Simulation summary

Li2BiNbO6 (R-3, no. 148); SevenNet-0 (machine-learned potential); softest optical mode frequency at q = 0 (negative if unstable) 79.57 cm⁻¹
InAl2N3 (P3m1, no. 156); PBEsol (remark: without LO-TO splitting); highest phonon wavenumber at q = 0 (without LO–TO splitting) 779 cm⁻¹
cubic LaAlO3 (Pm-3m, no. 221), -2.25% (001) biaxial strain; PBEsol; average volume per atom 10 Å³ per atom; vs experiment: unstrained LaAlO3 (Pm-3m): volume 11.08 Å³/atom (diffraction)
Hf5S6Se4 (P3m1); HSE06@PBE; computed minimum vertical band gap 1.902 eV
Li2HgI4 (I-4, no. 82); MS2 (remark: doubtful: it includes the strain energy of another functional's geometry); formation enthalpy -1.0 eV atom⁻¹
Al2NP (R3m, no. 160), -0.75% axial strain in the [0001] direction; LDA; average volume per atom 15 Å³ per atom
B1 CdO; PBE; longitudinal wave speed c_L in a polycrystal 4.872 km/s; polycrystalline shear wave velocity 2.364 km/s; θ_D from elastic constants 330.8 K; vs experiment: Debye temperature 255 K (NaCl structure, diffraction, divalent-ion scattering factors, X-ray Debye-Waller factors)
InGaPSb (P3m1, no. 156), +0.5% (0001) biaxial strain; r²SCAN+D3(BJ); computed VBM–CBM gap 0.4 eV
In2Ga2As3P (P3m1, no. 156), +2% (10-10) biaxial strain; PBEsol; strain energy 7.177 meV per atom; mean in-plane stress σ_∥ (positive = tensile) 2.401 GPa
Sn2GeSiO8 (Cmm2, no. 35); PBE; computed VBM–CBM gap 1.2 eV
MgTiSe3 (P4mm, no. 99); PBE0; computed VBM–CBM gap 2.4 eV
anatase-type ZrO2 (I41/amd); PBE; computed minimum vertical band gap 4.085 eV; vs experiment: ZrO2 (monoclinic, P21/c): smallest direct gap 5.3 eV (electron energy loss spectroscopy)
CoCu2Al (Cmmm); LDA; net magnetic moment μ 0.3 μB/atom
GeSi3O8 (Cmmm, no. 65), -3% (010) biaxial strain; PET-MAD-S 1.6 (machine-learned potential); strain energy 41.06 meV per atom; mean in-plane stress σ_∥ (positive = tensile) -28.70 GPa
Sc2Ge2S5 (P-3m1, no. 164); vdW-DF-cx; average electron effective mass 0.38 m₀
Pb4SnSe5 (I4/mmm, no. 139), +2% (001) biaxial strain; PBE; lattice parameter a 4.464 Å; c-axis lattice parameter 30.82 Å; mass density 7.259 g/cm³; average nearest-neighbour interatomic distance 3.060 Å; shortest Pb–X distance (X in the first shell) 3.060 Å; first-shell Pb bond distance (max.) 3.157 Å
MnFeCo3Ni3 (P-4m2), +1.2% biaxial strain in the (001) plane; PBEsol; average volume per atom 11 Å³ per atom
ScCu3In2O6 (C2/m, no. 12); PBEsol; shortest Cu–X distance (X in the first shell) 1.817 Å; first-shell Cu bond distance (max.) 1.827 Å
CoNi2RhAl4 (Pmmm, no. 47); SevenNet-l3i5 (machine-learned potential); softest optical mode frequency at q = 0 (negative if unstable) 97.25 cm⁻¹
RhCo (R-3m, no. 166), -1.5% (0001) biaxial strain; PBE; lattice parameter a 2.601 Å; c-axis lattice parameter 12.82 Å; mass density 10.73 g/cm³; average nearest-neighbour interatomic distance 2.601 Å; shortest Rh–X distance (X in the first shell) 2.601 Å; first-shell Rh bond distance (max.) 2.611 Å
ReMoS2Se2 (R3m, no. 160); rev-vdW-DF2; formation enthalpy -0.5 eV atom⁻¹
Cr3CoAg3O8 (C2/m, no. 12); r2SCAN; maximum local spin moment 2.840 μB
Sr3HfSn2O9 (Cmmm, no. 65), 2 GPa; PET-MAD-S 1.6 (machine-learned potential); average volume per atom 13 Å³ per atom
KNaH4N2 (Pm, no. 6), 4.5 GPa; mBJ; average electron effective mass 0.56 m₀
AlN (F-43m, no. 216); HSE06; computed VBM–CBM gap 4.6 eV; vs experiment: band gap 5.34 eV (zinc blende, indirect)
CuWMoAl (F-43m); SevenNet-l3i5 (machine-learned potential) (remark: without LO-TO splitting); highest phonon wavenumber at q = 0 (without LO–TO splitting) 257 cm⁻¹
Ge3HfO8 (P2/m, no. 10); HSE06; computed minimum vertical band gap 3.402 eV
Mg4AsCl5 (P-62m, no. 189); SevenNet-l3i5 (machine-learned potential); elastic constant C44 17.30 GPa; Poisson's ratio (Voigt–Reuss–Hill average) 0.352; longitudinal wave speed c_L in a polycrystal 4.861 km/s; polycrystalline shear wave velocity 2.324 km/s; θ_D from elastic constants 263.9 K
Fe6ZnGe (P2/m, no. 10); LDA; net magnetic moment μ 1.7 μB/atom
alpha′-CoFe; MACE-MPA-0 (machine-learned potential); longitudinal wave speed c_L in a polycrystal 6.649 km/s; polycrystalline shear wave velocity 3.698 km/s; θ_D from elastic constants 540.7 K
NaYF4 (R-3m, no. 166); WC; computed VBM–CBM gap 6.7 eV
HfTe2 (P-3m1, no. 164), -4.5% axial strain in the [1-100] direction; LDA; computed VBM–CBM gap 0.0 eV